| Crystal | Space group | Functional | Result | measured |
|---|---|---|---|---|
| hcp Ir | P63/mmc | r²SCAN+SOC | density of states within about 0.2 eV of the Fermi level 1.137 states/eV per atom; mean Fermi velocity 5.034 10⁵ m/s | - |
| 1T-NbTe2 | P-3m1 | rVV10 | volume 28 Å³/atom | NbTe2 (C2/m): volume = 26.20 Å³/atom (diffraction) |
| tetragonal CrNi5 | P4/mmm | DFT (PBEsol) | lowest optical phonon at the zone centre (negative if imaginary) 115.2 cm⁻¹ | - |
| tetragonal Au2HgSiSe4 | I-42m | r2SCAN meta-GGA | density 7.639 g/cm³; mean distance to the nearest neighbour 2.435 Å; lattice constant a 5.935 Å; lattice constant c 11.58 Å; mean distance from Au to its 4 nearest neighbours 2.597 Å | - |